Calculated properties

Task: estimate the GGA-PBEsol result for tetragonal ordered Sc0.5In0.5N (P4/mmm) ([001], [110] shear strain component = +5.4%).
Answer: Hill shear modulus 120.4 GPa, Young's modulus (Voigt–Reuss–Hill average) 299.4 GPa, energy relative to the unstrained structure 14.10 meV atom⁻¹, shear stress component 7.050 GPa and Poisson's ratio (Voigt–Reuss–Hill average) 0.244

Q: What does GGA-PBEsol give for rhombohedral RbLaS2 (R-3m)?
A: The Hill shear modulus is 23.08 GPa, the Young's modulus (Voigt–Reuss–Hill average) is 58.23 GPa, the c11 is 80.27 GPa, the c12 is 25.28 GPa and the c13 is 24.26 GPa.

Task: estimate the GGA-PBEsol result for rhombohedral NaYS2 (R-3m).
Answer: Hill shear modulus 31.89 GPa, Young's modulus (Voigt–Reuss–Hill average) 78.55 GPa, c11 111.2 GPa, c12 29.12 GPa, c13 25.32 GPa and c33 69.09 GPa

Q: What does GGA-PBEsol give for rock-salt KI (4 GPa)?
A: The Hill shear modulus is 8.65 GPa, the Young's modulus (Voigt–Reuss–Hill average) is 23.67 GPa, the c11 is 75.55 GPa, the c12 is 7.24 GPa and the c44 is 1.64 GPa.
Experiment gives KI (Fm-3m) at ambient pressure a shear modulus of 5.9 GPa (298 K, Hill average of single-crystal elastic constants, ultrasonic), a Young's modulus of 15 GPa (polycrystal, 298 K), a C11 of 26.7 GPa (adiabatic) and a C44 of 3.64 GPa (ultrasonic pulse technique). Experiment gives KI (rocksalt, Fm-3m) at ambient pressure a C12 of 4.3 GPa.

Task: estimate the MACE-MPA-0 (machine-learned potential) result for TiNbCAs (P4/mmm).
Answer: Hill shear modulus 93.26 GPa, Young's modulus (Voigt–Reuss–Hill average) 241.4 GPa, c11 315.4 GPa, c12 208.9 GPa, c13 74.53 GPa and c33 416.3 GPa

Task: estimate the GGA-PBEsol result for trigonal SrGaSnH (P3m1).
Answer: Hill shear modulus 33.88 GPa, Young's modulus (Voigt–Reuss–Hill average) 80.95 GPa, c11 117.7 GPa, c12 29.60 GPa and c13 20.20 GPa

Q: What does PET-OMAD-S (machine-learned potential) give for monoclinic ordered Mg0.5Zn0.5Se (Cm)?
A: The Hill shear modulus is 18.43 GPa, the Young's modulus (Voigt–Reuss–Hill average) is 49.58 GPa, the maximum zone-centre vibrational frequency of the computational cell is 302.5 cm^-1, the mixing energy relative to ZnSe and MgSe in the P63mc structure is 15.71 meV atom⁻¹, the Poisson's ratio (Voigt–Reuss–Hill average) is 0.345 and the polycrystalline longitudinal sound velocity is 4.285 km/s.

Task: estimate the GGA-PBE result for tetragonal ordered PbTe0.5Se0.5 (P4/mmm).
Answer: Hill shear modulus 24.89 GPa, Young's modulus (Voigt–Reuss–Hill average) 62.39 GPa, Poisson's ratio (Voigt–Reuss–Hill average) 0.254, polycrystalline longitudinal sound velocity 3.097 km/s, transverse wave speed c_T in a polycrystalline solid 1.780 km/s and Debye temperature derived from elastic moduli 183.8 K

Q: What does PET-OMAD-S (machine-learned potential) give for rock-salt CaS (3 GPa)?
A: The Hill shear modulus is 44.70 GPa, the Young's modulus (Voigt–Reuss–Hill average) is 110.6 GPa, the c11 is 162.4 GPa, the c12 is 23.85 GPa, the c44 is 33.09 GPa and the Poisson's ratio (Voigt–Reuss–Hill average) is 0.237.

Q: What does GGA-PBEsol give for rock-salt MgSe (Fm-3m)?
A: The Hill shear modulus is 44.37 GPa, the Young's modulus (Voigt–Reuss–Hill average) is 108.5 GPa, the c11 is 127.3 GPa, the c12 is 33.97 GPa and the c44 is 42.92 GPa.

Task: estimate the PET-OMAD-S (machine-learned potential) result for cubic Nb6SnSb (Pm-3).
Answer: Hill shear modulus 68.09 GPa, Young's modulus (Voigt–Reuss–Hill average) 178.8 GPa, maximum zone-centre vibrational frequency of the computational cell 217.0 cm^-1, Poisson's ratio (Voigt–Reuss–Hill average) 0.313, polycrystalline longitudinal sound velocity 5.227 km/s and transverse wave speed c_T in a polycrystalline solid 2.726 km/s

Q: What does PET-MAD-S 1.6 (machine-learned potential) give for ScGaAl2N4 (P4mm)?
A: The Hill shear modulus is 171.8 GPa, the Young's modulus (Voigt–Reuss–Hill average) is 413.2 GPa, the c11 is 505.8 GPa, the c12 is 46.19 GPa, the c13 is 149.8 GPa and the c33 is 380.4 GPa.

Q: What does GGA-PBEsol give for tetragonal PbTiO3?
A: The Hill shear modulus is 46.76 GPa, the c11 is 249.9 GPa, the c12 is 104.2 GPa, the c13 is 75.06 GPa, the c33 is 51.55 GPa and the c44 is 56.54 GPa.
Experimentally, it has a C11 of 235 GPa (single crystal, Brillouin scattering), a C12 of 90 GPa (tetragonal), a C13 of 70 GPa (tetragonal), a C33 of 66 GPa (tetragonal) and a C44 of 65 GPa (single crystal, Brillouin scattering).

Q: What does PET-OMAD-S (machine-learned potential) give for luzonite Al0.25Ga0.75As?
A: The Hill shear modulus is 37.08 GPa, the Young's modulus (Voigt–Reuss–Hill average) is 93.30 GPa, the maximum zone-centre vibrational frequency of the computational cell is 343.7 cm^-1, the mixing energy relative to GaAs and AlAs in the F-43m structure is 3.336 meV atom⁻¹, the Poisson's ratio (Voigt–Reuss–Hill average) is 0.258 and the Vickers hardness H_V from an empirical formula is 5.598 GPa.

Q: What does GGA-PBEsol give for rock-salt PbSe (Fm-3m)?
A: The Hill shear modulus is 30.07 GPa, the Young's modulus (Voigt–Reuss–Hill average) is 76.02 GPa, the c11 is 138.3 GPa, the c12 is 11.45 GPa and the c44 is 17.29 GPa.
In the lab, PbSe (Fm-3m) shows a shear modulus of 25.4 GPa, a Young's modulus of 64.3 GPa (polycrystal, PECS sintered, resonant ultrasound spectroscopy), a C11 of 123.7 GPa (300 K), a C12 of 19.8 GPa (rock salt, 195.8 K) and a C44 of 15.91 GPa (298 K).

Task: estimate the EAM (force field) result for trigonal Ag2CuAl (P3m1).
Answer: Hill shear modulus 31.67 GPa, Young's modulus (Voigt–Reuss–Hill average) 86.43 GPa, c11 164.2 GPa, c12 97.02 GPa, c13 71.63 GPa and c33 152.3 GPa

Q: What does PET-OMAD-S (machine-learned potential) give for rock-salt LiCl (Fm-3m) (7.5 GPa)?
A: The Hill shear modulus is 32.40 GPa, the Young's modulus (Voigt–Reuss–Hill average) is 83.76 GPa, the c11 is 126.2 GPa, the c12 is 37.89 GPa, the c44 is 26.28 GPa and the Poisson's ratio (Voigt–Reuss–Hill average) is 0.293.
When LiCl (Fm-3m) at ambient pressure is measured, the C11 is 49.27 GPa (single crystal, 300 K), the C12 is 23.1 GPa (single crystal, 295 K) and the Poisson's ratio is 0.245 (298 K). When LiCl (NaCl structure, Fm-3m) at ambient pressure is measured, the Young's modulus is 47.97 GPa (polycrystal, 298 K, Voigt-Reuss-Hill average of single-crystal constants, from single-crystal elastic constants). When LiCl (NaCl type, Fm-3m) at ambient pressure is measured, the C44 is 24.89 GPa (single crystal, 299 K). When LiCl (rock salt, Fm-3m) at ambient pressure is measured, the shear modulus is 19.23 GPa (295 K, Hill average of single-crystal constants, ultrasonic pulse).

Q: What does PET-OMAD-S (machine-learned potential) give for hexagonal YTe (P-6m2)?
A: The Hill shear modulus is 41.68 GPa, the Young's modulus (Voigt–Reuss–Hill average) is 102.7 GPa, the c11 is 99.40 GPa, the c12 is 29.60 GPa, the c13 is 48.51 GPa and the c33 is 140.7 GPa.

Q: What does GGA-PBEsol give for sulvanite Cu3NbTe4?
A: The Hill shear modulus is 23.94 GPa, the Young's modulus (Voigt–Reuss–Hill average) is 58.91 GPa, the c11 is 70.61 GPa, the c12 is 19.31 GPa and the c44 is 22.87 GPa.

Q: What does PET-OMAD-S (machine-learned potential) give for rutile IrO2?
A: The Hill shear modulus is 100.2 GPa, the Young's modulus (Voigt–Reuss–Hill average) is 269.3 GPa, the c11 is 322.1 GPa, the c12 is 275.6 GPa, the c13 is 202.6 GPa and the c33 is 624.1 GPa.

Q: What does PET-OMAD-S (machine-learned potential) give for Ta2AsP (Pc)?
A: The Hill shear modulus is 99.68 GPa, the Young's modulus (Voigt–Reuss–Hill average) is 255.0 GPa, the maximum zone-centre vibrational frequency of the computational cell is 378.2 cm^-1, the mixing energy relative to TaP and TaAs in the I41md structure is 16.72 meV atom⁻¹, the Poisson's ratio (Voigt–Reuss–Hill average) is 0.279 and the polycrystalline longitudinal sound velocity is 5.221 km/s.

Task: estimate the GGA-PBE result for rock-salt RbBr (Fm-3m).
Answer: Hill shear modulus 6.35 GPa, Young's modulus (Voigt–Reuss–Hill average) 16.16 GPa, c11 27.08 GPa, c12 4.29 GPa and c44 4.20 GPa
Experiment gives it a shear modulus of 6.46 GPa (rock salt, single crystal, 300 K, Hill average of measured single-crystal constants, ultrasonic pulse), a Young's modulus of 17 GPa (polycrystal, 298 K), a C11 of 31.52 GPa (cubic, single crystal, 300 K), a C12 of 4.74 GPa (4.2 K) and a C44 of 3.85 GPa (rock salt, single crystal).

Q: What does GGA-PBEsol give for trigonal ordered InP0.5As0.5 (P3m1)?
A: The Hill shear modulus is 28.41 GPa, the Young's modulus (Voigt–Reuss–Hill average) is 73.65 GPa, the c11 is 101.5 GPa, the c12 is 44.92 GPa, the c13 is 32.86 GPa and the c33 is 117.2 GPa.

Task: estimate the PET-OMAD-S (machine-learned potential) result for tetragonal ZnAl2Se4 (I-4) (at the lattice parameters of CdAl2Se4).
Answer: Hill shear modulus 24.03 GPa, Young's modulus (Voigt–Reuss–Hill average) 57.22 GPa, c11 52.74 GPa, c12 17.13 GPa, c13 21.69 GPa and c33 51.03 GPa